| compound | space group | system | expt. | theory | remark | result |
|---|---|---|---|---|---|---|
| pyrite-type FeTe2 | Pa-3, no. 205 | - | FeTe2 (marcasite, Pnnm): band gap = 0.92 eV (polycrystal, thermal gap, from data above 600 K) | DFT (r2SCAN) | doubtful: the gap is so narrow that the bands may be crossed or inverted | calculated band gap 0.0 eV |
| La2Ti2O7 | C2/m, no. 12 | (110) facet, 17.3 Å thick film | - | HISS | - | conduction band minimum below the vacuum level 1.6 eV |
| Mn2GeSe4 | I-42m | (101) surface, 15.2 Å film | - | DFT (r2SCAN) | not the ground state | calculated band gap 0.8 eV |
| ScFe6Ge6 | P6/mmm | (10-11) surface, 11.3 Å film | - | DFT (r2SCAN) | not the ground state | electron work function 4.6 eV |
| Ni8Al | I4/mmm, no. 139 | (001) facet, 5.2 Å thick film | - | DFT (r2SCAN) | - | electron work function 4.9 eV |
| ZrTi2Sn2S10 | P3m1 | Br substituting for S (site 6 of 10), 1 in 30 | - | DFT (LDA) | doubtful: it includes the strain energy of another functional's geometry | substitution energy E_sub -0.1 eV |
| Ti2BN | Cmcm, no. 63 | neutral V_N defect, supercell size: 32 atoms, reference: pure elements | - | r²SCAN+rVV10 | - | energy of formation 4.0 eV |
| Ag2IrF6 | P-31m | neutral F vacancy, 27-atom cell, from the pure elements | - | DFT-PBEsol | - | energy of formation 3.7 eV |
| A15 V3Sb | Pm-3n | - | - | r²SCAN+D3(BJ)+SOC | - | mean density of states in a window of roughly ±0.4 eV centred on E_F 0.689 states/eV per atom |
| La5SiTe4 | I4/m, no. 87 | - | - | hybrid DFT (HSE06) | - | calculated band gap 0.0 eV |
| RuCo4Al5 | - | slab cut parallel to the (101) plane, parent-cubic {510} orientation, with a thickness of about 11 Å | - | BEEF-vdW | - | electron work function 4.3 eV |
| In2S3 | - | Br_S defect (site 3 of 3) in a sheet, site fraction 1/12 | - | vdW-DF2 | doubtful | electron work function 4.8 eV |
| Ti4Pd4Zn | I4/mmm, no. 139 | neutral V_Pd defect, supercell size: 27 atoms, reference: pure elements | - | DFT-PBEsol | - | energy of formation 2.5 eV |
| NbW8 | I4/mmm, no. 139 | (100) facet, 14.3 Å thick film | - | DFT (r2SCAN) | - | mean density of states in a window of roughly ±0.2 eV centred on E_F 0.685 states/eV per atom |
| AuRhO2 | P6_3/mmc, no. 194 | (10-10) facet, 13.3 Å thick film | - | HISS+SOC | - | ionisation energy 5.4 eV |
| PtPd2Te3Se3 | R3, no. 146 | 2D slab, 1L | - | r²SCAN+D3(BJ) | - | calculated band gap 0.6 eV |
| CaLaRh2 | P4/mmm, no. 123 | neutral Rh_La defect, supercell size: 32 atoms, reference: pure elements | - | vdW-DF-cx | doubtful: it includes the strain energy of another functional's geometry | energy of formation 3.1 eV |
| Nb2WS5Se | Cm, no. 8 | neutral V_W defect, 36-atom host supercell | - | rVV10 | - | mean density of states in a window of roughly ±0.4 eV centred on E_F 0.612 states/eV per atom |
| SrSnO3 | R-3c, no. 167 | - | SrSnO3 (Pnma): volume = 13.13 Å³/atom (diffraction) | rigid-ion Morse (force field) | - | volume per atom 13 Å³ per atom |
| Sc2InAlN4 | Cmmm | neutral Al-on-In antisite, 48-atom cell | - | hybrid DFT (HSE06) | - | calculated largest energy gap near the Fermi level 2.046 eV; calculated occupied-unoccupied gap 2.046 eV |
| Pb2VO2F5 | P-1, no. 2 | Ag_Pb defect (site 1 of 2), site fraction 1/8 | - | hybrid DFT (HSE06) | - | calculated largest energy gap near the Fermi level 2.325 eV; calculated occupied-unoccupied gap 1.748 eV; net spin magnetic moment per cell 1 μB; maximum local spin moment 0.590 μB |
| Sc3InN4 | Cmmm, no. 65 | neutral V_N defect (site 1 of 4), 32-atom host supercell | - | hybrid DFT (HSE06) | - | calculated largest energy gap near the Fermi level 1.159 eV; calculated occupied-unoccupied gap 0.000 eV |
| HfZrGa2 | I41md | - | - | DFT (r2SCAN) | - | ΔH_f -0.7 eV/atom |
| In3AlAs2Sb2 | Pmm2, no. 25 | Se_As defect (next to 4 In), site fraction 1/8 | - | DFT (r2SCAN) | - | a 4.409 angstrom; lattice parameter b 4.447 angstrom; unit-cell parameter c 12.47 angstrom; average distance from the impurity site to the 4 nearest atoms 2.773 angstrom; change in average atomic volume 1.201 % |